Q: What does PET-MAD-S 1.6 (machine-learned potential) give for face-centered cubic gold (under uniaxial strain of +1.5% in the [001] direction)?
A: The average volume per atom is 17.9 Å^3/atom.
Measurements on unstrained Au (Fm-3m) find a volume of 16.88 Å³/atom (293 K, diffraction).

Q: What does M06-2X give for lithium calcium borate (P1̄, #2)?
A: The calculated minimum vertical band gap is 9.109 eV.

Task: estimate the DFT-PBEsol result for iron monoxide (Cmcm, #63) (remark: doubtful: the cell's symmetry or starting geometry may have kept it from a lower structure).
Answer: average volume per atom 10.8 Å^3/atom
Experiment gives FeO (R-3m) a volume of 10.04 Å³/atom (12 K, diffraction).

Task: estimate the HSE03 result for HfPtZn (Cmcm, #63).
Answer: mean density of states in a window of roughly ±0.2 eV centred on EF 0.276 states/eV per atom

Task: estimate the DFT (r2SCAN) result for TaTi₂C₂N (P3m1, #156).
Answer: phonon-limited basal-plane resistivity at 300 K 22.66 μΩ cm, 300 K lattice-scattering resistivity along c 38.06 μΩ cm, λep 0.704 and conduction-electron mean free path at 300 K 4.408 nm

Q: What does DFT (r2SCAN) give for Zr₄Bi₃AsSe₄ (Cm, #8)?
A: The density is 8.004 g/cm³, the average distance from each atom to its closest neighbor is 2.739 Å, the a-axis length is 6.862 Å, the b-axis lattice constant is 13.16 Å, the unit-cell edge length c is 6.865 Å and the angle β between the conventional lattice vectors a and c is 112.3 degrees.

Q: What does PET-OMAD-S (machine-learned potential) give for Zr2MgIn (Pmmm)?
A: The B0 is 84 GPa.

Q: What does HISS give for WRu₂Ni (I4/mmm, #139)?
A: The average volume per atom is 13.1 Å^3/atom.

Task: estimate the DFT-PBEsol result for InAl7N5AsP2 (Pm) (+1% uniaxial strain along [010]).
Answer: calculated electronic band gap 0.00 eV

Q: What does DFT-PBEsol give for ScAg₂In₄ (P4/mmm, #123)?
A: The average volume per atom is 21.4 Å^3/atom.

Q: What does DFT (LDA) give for Cd₂MgS₂Te (Imm2, #44)?
A: The average volume per atom is 26.1 Å^3/atom.

Q: What does DFT-PBEsol give for Cs6Au2IBr3 (C2)?
A: The average volume per atom is 47.6 Å^3/atom.